Calculated properties

| crystal | space group | case | theory | remark | highest zone-center phonon [cm⁻¹] | measured |
|---|---|---|---|---|---|---|
| InGaN₂ | P4̄m2 | (001) biaxial strain, ε = +1% | DFT (LDA) | without LO-TO splitting | 615 | - |
| NaSnP | P6₃mc | - | DFT (PBEsol) | without LO-TO splitting | 318 | - |
| AuZn2 | I4/mmm | +1.5% uniaxial strain along [110] | PET-MAD-S 1.6 (machine-learned potential) | without LO-TO splitting | 171 | - |
| Zn₂SSe | P3m1 | +2% (0001) biaxial strain, out-of-plane dimension fixed | Stillinger-Weber (force field) | without LO-TO splitting | 429 | - |
| BaSnZr2O6 | Amm2 | - | DFT (PBE) | without LO-TO splitting | 686 | - |
| LaBiAl₂O₆ | R32 | - | PET-OMat-S (machine-learned potential) | without LO-TO splitting | 711 | - |
| AuAg₉In₂ | Cmmm | - | PET-MAD-S 1.6 (machine-learned potential) | without LO-TO splitting | 150 | - |
| hexagonal La₂O₃ | - | (0001) biaxial strain, ε = -1.5% | revPBE | without LO-TO splitting | 420 | unstrained La2O3 (P-3m1): highest zone-centre phonon = 408 cm⁻¹ (single crystal, Raman spectroscopy) |
| Ge₂SSe | - | free-standing 2D crystal | DFT (PBEsol) | without LO-TO splitting | 311 | - |
| TlSe-type TlInS₂ | - | under +1.5% shear between [001] and [100] | DFT (PBEsol) | without LO-TO splitting | 330 | - |
| NbW₃Se₈ | P6̄m2 | - | rVV10 | without LO-TO splitting | 302 | - |
| GaAlP₂ | Pmc2₁ | +2.4% uniaxial deformation along [001], cell otherwise fixed | DFT (PBEsol) | without LO-TO splitting | 423 | - |
| TaNbP₂ | Pmmn | - | SevenNet-l3i5 (machine-learned potential) | without LO-TO splitting | 385 | - |
| SrGdCuO₄ | I4mm | - | MACE-MPA-0 (machine-learned potential) | without LO-TO splitting | 620 | - |
| antifluorite Mg₂Pb | - | (001) biaxial strain, ε = +0.75% | EAM (force field) | without LO-TO splitting | 162 | - |
| TiSnS4 | - | sheet, on the lattice of ZrSnS4 | MACE-MPA-0 (machine-learned potential) | without LO-TO splitting | 281 | - |